First-principles data

When ordered BaGa₃.₅Al₀.₅ (P4̄m2) is calculated with DFT-r2SCAN (remark: metallic, and in good metals electrons carry most of the heat), the K/μ is 1.50, the speed of sound (longitudinal) is 4.20 km/s, the transverse sound velocity is 2.49 km/s, the average acoustic velocity is 2.76 km/s, the Debye temperature TD is 292 K and the amorphous limit of the lattice thermal conductivity is 0.64 W/mK.

When Zr₉Mo₄Ir (P6₃/mmc) is calculated with DFT-r2SCAN, the calculated electronic band gap is 0.00 eV.

When Li5CoCl8 (Cmmm) is calculated with r2SCAN+U shifted to the HSE06 gap, the long-wavelength index of refraction is 1.83, the high-frequency relative permittivity is 3.34, the index of refraction n for 589 nm light is 1.88, the static electronic birefringence is 0.012, the birefringence at a wavelength of 589 nm is 0.016 and the Abbe number Vd is 18.

When Zr₂Zn₃Al₃ (Pmmm) is calculated with DFT-r2SCAN, the G-modulus is 83.0 GPa, the tensile modulus is 199 GPa, the Poisson's ratio σ is 0.20, the theoretical density is 5.74 g cm⁻³, the K is 111 GPa and the A^U is 0.04.

When Zr₈VSn₂ (Immm) is calculated with DFT-r2SCAN, the G-modulus is 44.1 GPa, the tensile modulus is 115 GPa, the Poisson's ratio σ is 0.30, the theoretical density is 6.94 g cm⁻³, the K is 96.7 GPa and the A^U is 0.26.

We ran r2SCAN+rVV10 on C₂H₂Cl₂Cu₂N₃ (Pnna) and found that its avg. Bader charge (Cu) is 0.87 e, its avg. Bader charge (C) is 1.08 e, its avg. Bader charge (N) is -0.99 e, its avg. Bader charge (H) is 0.15 e and its avg. Bader charge (Cl) is -0.62 e.

When Ir₄Si₅ (P2₁/m) is calculated with DFT-r2SCAN, the elastic stiffness constant C44 is 84.9 GPa, the elastic stiffness constant C55 is 114 GPa, the elastic stiffness constant C66 is 111 GPa, the elastic stiffness constant C15 is -1.7 GPa, the elastic stiffness constant C25 is 9.9 GPa and the elastic stiffness constant C35 is -0.1 GPa.

When BaCrF₅ (C2/c) is calculated with DFT-HSE06, the calculated electronic band gap is 4.99 eV.

When Ca₂EuV₂O₈ (R3̄m) is calculated with DFT-HSE06, the calculated minimum direct band gap is 1.36 eV.

We ran DFT-r2SCAN on BaMg₂In (P4/nmm) and found that its ε″ (interband, 0.5 eV) is 22, its ε″ (interband, 0.75 eV) is 34, its ε″ (interband, 1 eV) is 40, its ε″ (interband, 1.25 eV) is 28, its ε″ (interband, 1.5 eV) is 29 and its ε″ (interband, 2 eV) is 18.

We ran DFT-r2SCAN on IrSbS (Pca21) and found that its conduction-band effective mass is 0.70 m_0.

We ran DFT-r2SCAN on VMoAs₂ (Pmc2₁) and found that its plasma frequency is 1.08 eV, its root mean square (RMS) electron velocity on the Fermi surface is 1.48 ×10⁵ m/s, its resistivity–mean free path product (ρλ) is 66.8 ×10⁻¹⁶ Ω m², its lowest plasma frequency ωp is 0.86 eV, its maximum plasma frequency is 1.21 eV and its ρ0λ along the best axis is 56.3 ×10⁻¹⁶ Ω m².

When RbScSnCl₆ (P312) is calculated with r2SCAN+rVV10, the Bader volume averaged over Rb sites is 28.9 Å^3, the Bader volume averaged over Sc sites is 9.7 Å^3, the Bader volume averaged over Sn sites is 22.4 Å^3 and the Bader volume averaged over Cl sites is 34.9 Å^3.

We ran r2SCAN+rVV10 on SrPuI6 (C2/c) and found that its volume per atom is 45.3 Å3/atom.

We ran r2SCAN+rVV10 on BaAgBi2 (P4/nmm) and found that its absorption cross section per unit volume of a small sphere in water from 400 to 700 nm is 22 μm²/μm³ and its absorption cross section per unit volume of a small sphere in water from 700 to 1350 nm is 7.2 μm²/μm³.

When Ca2MgPd5Zn2 (P4/mbm) is calculated with DFT-r2SCAN, the Bader volume averaged over Ca sites is 13.0 Å^3, the Bader volume averaged over Mg sites is 6.3 Å^3, the Bader volume averaged over Pd sites is 23.5 Å^3 and the Bader volume averaged over Zn sites is 13.0 Å^3.

When ferrous sulfide (Cmme) is calculated with r2SCAN+rVV10, the volume per atom is 18.4 Å3/atom. Experiment gives FeS (P-62c) a volume of 15.09 Å³/atom (diffraction).

We ran DFT-r2SCAN on BaSr2(PO4)2 (R-3m) and found that its G-modulus is 44.5 GPa, its tensile modulus is 115 GPa, its Poisson's ratio σ is 0.29, its theoretical density is 4.81 g cm⁻³, its K is 90.7 GPa and its A^U is 0.60.

We ran DFT-r2SCAN on SrPtZnGe₂ (I4̄m2) and found that its theoretical density is 8.31 g cm⁻³.

When ordered Ba₀.₅Sr₀.₅GaSi (P6₃/mmc) is calculated with DFT-r2SCAN, the E_form is -0.56 eV per atom.

When SrN₂Br₂ (C2/m) is calculated with DFT-HSE06, the calculated electronic band gap is 6.34 eV.

When C6H4N2S3 (Cc) is calculated with r2SCAN+rVV10, the 3p-projected electron count per S site in the occupied bands is 3.8 and the occupied S 3p band center relative to the valence band maximum is -3.56 eV.

When Ba₂Au₃Ga₅ (Ibam) is calculated with DFT-r2SCAN, the 5d-projected local density of states at the Fermi level per eV per barium atom is 0.55, the 5d-projected local density of states at the Fermi level per eV per gold atom is 0.10, the 4s-projected local density of states at the Fermi level per eV per gallium atom is 0.051 and the 4p-projected local density of states at the Fermi level per eV per gallium atom is 0.48.

When Sc2ZrO (P63/mmc) is calculated with DFT-r2SCAN, the compression modulus is 106 GPa.